Pb3SnSe4 (space group C2/m); PET-OMat-S (machine-learned potential); atomic volume: 29.5 Å³ per atom
MgSc₂Pd₃ intermetallic (space group P4/mmm); r2SCAN; atomic volume: 17.2 Å³ per atom
Ga₂PBi (space group P4̄m2); PBEsol; atomic volume: 25.4 Å³ per atom
Ca₃AgIn₂ intermetallic (space group P4/mmm); r2SCAN; atomic volume: 27.2 Å³ per atom
lead lutetium oxide (PbLu₂O₄) (space group Cmcm); r2SCAN+rVV10; atomic volume: 14.3 Å³ per atom
tungsten titanium nitride (WTi₅N₃) (space group P3m1); MACE-MPA-0 (machine-learned potential); atomic volume: 12.4 Å³ per atom
magnesium lead arsenide (MgPb₂As₂) (space group C2/m); PBEsol; atomic volume: 25.8 Å³ per atom
Cs₂Sr₂AsBi (space group P4mm); MACE-MPA-0 (machine-learned potential); atomic volume: 45.3 Å³ per atom
ZnPd2Cu (space group Fm-3m); MACE-MPA-0 (machine-learned potential); atomic volume: 14.0 Å³ per atom
HfSeH₂ (space group R3̄m), -2% (0001) biaxial strain; r2SCAN+rVV10; atomic volume: 12.3 Å³ per atom
Al4PAs2Sb (space group I-4); PBEsol; atomic volume: 23.7 Å³ per atom
AlB₃P₂Sb₂ (space group Cmm2), at 12 GPa; MS1; atomic volume: 15.5 Å³ per atom
Zn₂SeTe (space group P3m1); PBEsol; atomic volume: 25.1 Å³ per atom
CuLuS2 (space group R-3m); PBEsol; atomic volume: 17.5 Å³ per atom [experimental value: CuLuS2 (Pnma): volume 20.06 Å³/atom (diffraction)]
Mg₂Cd₃S₃Se₂ (space group R3m), +1.5% (0001) biaxial strain; PET-MAD-S 1.6+D3(BJ) (machine-learned potential); atomic volume: 25.7 Å³ per atom
CdZn₂Se₂Te (space group P3m1); PBEsol; atomic volume: 26.1 Å³ per atom
ZrPt₂S₃Se₃ (space group Cm); HSE06+D3(BJ); atomic volume: 20.0 Å³ per atom
Sc3CoPt2 (space group P4/mmm); PBEsol; atomic volume: 16.5 Å³ per atom
Zn₂OS (space group Pmmn); mBEEF; atomic volume: 13.8 Å³ per atom
ZrPtZnIn intermetallic (space group F4̄3m); SevenNet-l3i5 (machine-learned potential); atomic volume: 18.2 Å³ per atom
TaNbV₄ intermetallic (space group F4̄3m); r2SCAN; atomic volume: 15.0 Å³ per atom
AuSn₂In intermetallic (space group P4/mmm); PET-MAD-S 1.6 (machine-learned potential); atomic volume: 23.6 Å³ per atom
In₃AlSb₃As (space group Cm); r2SCAN; atomic volume: 31.8 Å³ per atom
ZrIn3 (space group I4/mmm), -1.2% biaxial strain in the (001) plane; HSEsol; atomic volume: 21.2 Å³ per atom
SiGe3S6Se2 (space group P1); HSE06+D3(BJ); atomic volume: 25.2 Å³ per atom
GePTe₃ (space group R3̄); optB88-vdW; atomic volume: 30.0 Å³ per atom
ZrTiZn4 (space group F-43m); PBEsol; atomic volume: 15.3 Å³ per atom
HfZr3Se6Te2 (space group P3m1), -0.75% biaxial strain in the (0001) plane; HSE06+D3(BJ); atomic volume: 24.5 Å³ per atom
indium nickel antimonide (InNiSb) (space group F4̄3m); MACE-MPA-0 (machine-learned potential); atomic volume: 20.9 Å³ per atom
CaZn intermetallic (space group Pm3̄m); r2SCAN; atomic volume: 24.4 Å³ per atom
MgIrCuAl intermetallic (space group F4̄3m); HSE06; atomic volume: 14.0 Å³ per atom
AuPd2 (space group Fm-3m); HSE12; atomic volume: 19.4 Å³ per atom